Simulation summary

[LDA] KPb₂AsF₂ in P6̄m2, #187, P = 2 GPa: volume = 21 Å³ per atom
[r²SCAN+SOC] Ga₃AsSb₂ in Imm2, #44: volume = 27 Å³ per atom
[PBE] Ge6SSe2Te3 in C2, -0.5% biaxial strain in the (001) plane: volume = 25 Å³ per atom
[MACE-MPA-0+D3(BJ) (machine-learned potential)] δ-gallium selenide in P6₃mc, #186, uniaxial strain ε = +0.5% along [112̄0]: volume = 25 Å³ per atom; vs measured: unstrained GaSe (P63mc): volume = 24.41 Å³/atom (diffraction)
[r²SCAN] rock-salt LiBr in Fm-3m, at 1 GPa: volume = 20 Å³ per atom; vs measured: LiBr (Fm-3m) at ambient pressure: volume = 20.81 Å³/atom (diffraction)
[PBEsol] klockmannite copper(II) selenide, +2% biaxial strain parallel to (0001): volume = 20 Å³ per atom; vs measured: unstrained CuSe (P63/mmc): volume = 19.31 Å³/atom (diffraction)
[PBEsol] LaIn₂ in Imma, #74: volume = 27 Å³ per atom
[SCAN] ordered Sn₀.₂₅Ge₀.₇₅Te in Cm, #8, +2.4% biaxial strain parallel to (001): volume = 29 Å³ per atom
[PET-MAD-S 1.6 (machine-learned potential)] tungsten triselenide (WSe₃) in P4̄2₁m, #113 (remark: doubtful): volume = 39 Å³ per atom
[PBEsol] Ta2Nb2CN3 in I4/mmm, at 5 GPa: volume = 10 Å³ per atom
[PBE+U] VMn₆SbO₁₂ in C2/m, #12: volume = 11 Å³ per atom
[PBE] ScFe2Si3 in I4/mmm: volume = 14 Å³ per atom
[SevenNet-0 (machine-learned potential)] NaNbO₂S in P4/mmm, #123: volume = 16 Å³ per atom
[SevenNet-0 (machine-learned potential)] Pb₃HfZr₂O₉ in Cmmm, #65: volume = 15 Å³ per atom
[PBEsol] Si2GeO6 in C222, +2% biaxial strain in the (100) plane: volume = 15 Å³ per atom
[PBEsol+U] MgZn3O4 in Pmm2, at 20 GPa: volume = 11 Å³ per atom